CuSbS (Pnma), (010) surface, 7.9 Å film by HISS => calculated E_gap 0.0 eV
rhombohedral PdNiF₆(101̄0) surface (R3̄), 7.1 Å film by hybrid DFT (HSE06) => calculated E_gap 0.7 eV
triclinic ordered In₀.₅Al₀.₅Se (P1̄) by HLE16 => calculated E_gap 1.1 eV
BaIr₂Sn₂, (010) surface slab, about 12 Å thick (on the ordered crystal's own axes), with Ge for the outermost Sn by DFT (PBEsol) => calculated E_gap 0.0 eV
cubic TiW₃(110) surface (Fm3̄m), 8.9 Å film by hybrid DFT (HSE06) => calculated E_gap 0.0 eV
rhombohedral Ba₂PdSe(112̄0) surface (R3̄m), 4.6 Å film by DFT (r2SCAN) => calculated E_gap 1.5 eV
orthorhombic MoSSe (Pnnm), ultrathin sheet, 2 layers by DFT (LDA) => calculated E_gap 1.3 eV [observed: MoSSe (P3m1): band gap = 1.96 eV (film, 1 layer, 13 K, scanning tunnelling spectroscopy)]
triclinic RbCdGeAs₂(110) surface (P1̄), 12.5 Å film by HISS => calculated E_gap 1.7 eV
monoclinic Bi₃Te₂Se₂ (C2/m) by hybrid DFT (HSE06) => calculated E_gap 0.0 eV
hexagonal Ti₂ZnAl₃ (P6₃/mmc) by BEEF-vdW => calculated E_gap 0.0 eV
monoclinic Sb₆SeTe₈ (C2/m), ultrathin sheet, 1 layer by HISS => calculated E_gap 1.1 eV
orthorhombic Cs₂MgSi (Cmcm) by hybrid DFT (HSE06) => calculated E_gap 0.7 eV
tetragonal La₂FeAlO₆ (I4/m) by HISS (remark: not the ground state) => calculated E_gap 4.6 eV
tetragonal HfTi₂Si₂(101) surface (P4/mbm), 6.0 Å film by hybrid DFT (HSE06) => calculated E_gap 0.0 eV
trigonal Hf₂NbC₃(101̄0) surface (P3̄m1), 8.4 Å film by hybrid DFT (HSE06) => calculated E_gap 0.0 eV
monoclinic Ag₄SbSe₄(110) surface (C2/m), 11.0 Å film by DFT (r2SCAN) => calculated E_gap 0.0 eV